r2SCAN+rVV10 run on CdBaAsF in #129 finished: calculated smallest direct gap = 1.287 eV
HSE06 run on SnNa₂BrI₃ in #107 finished: calculated smallest direct gap = 1.329 eV
PBEsol+D3 run on In₂SSe₂ in #164 (remark: doubtful: the gap is so narrow that the bands may be crossed or inverted) finished: calculated smallest direct gap = 0.697 eV
HSE06 run on monoclinic BiSrO₃, biaxially strained by +3% in the (010) plane, cell otherwise fixed finished: calculated smallest direct gap = 1.967 eV, median optical transition energy = 5.307 eV
HSE06 run on CdPbSTe in #160 finished: calculated smallest direct gap = 1.169 eV
WC run on ZrBi₂CaO₆ in #146, 8 GPa finished: calculated smallest direct gap = 3.230 eV
WC run on CdBe₄Se₅ in #156 finished: calculated smallest direct gap = 0.842 eV
PBEsol run on ordered In₀.₆Al₀.₄As in #160 finished: calculated smallest direct gap = 0.281 eV
HSE06 run on HgZrS₂ in #166 finished: calculated smallest direct gap = 0.702 eV
r2SCANh run on HfZr3Se12 in Cm, +3% uniaxial strain along [010] finished: calculated smallest direct gap = 1.637 eV
LAK run on stibivanite (Sb₂VO₅) in #15, ferromagnetic (001) planes stacked antiferromagnetically finished: calculated smallest direct gap = 2.111 eV
WC run on 8H-silicon carbide finished: calculated smallest direct gap = 2.799 eV [measured: SiC (cubic, F-43m): smallest direct gap = 6.0 eV (300 K)]
HSE06 run on ordered AuAlSe₀.₅S₁.₅ in #5, using the Ag₂Al₂SeS₃ cell parameters finished: calculated smallest direct gap = 3.091 eV, hole effective mass (harmonic mean over directions) = 0.646 m₀
SOGGA11 run on Li₃VO₄ (lithium orthovanadate) in #13 finished: calculated smallest direct gap = 2.522 eV [measured: Li3VO4 (Pmn21): optical gap = 3.87 eV (single crystal, UV-visible transmission edge)]
TM run on Sn₂H₂Cl₄ in #14, 1 GPa finished: calculated smallest direct gap = 3.410 eV
M06-SX run on VTlF₈ in #38 finished: calculated smallest direct gap = 4.732 eV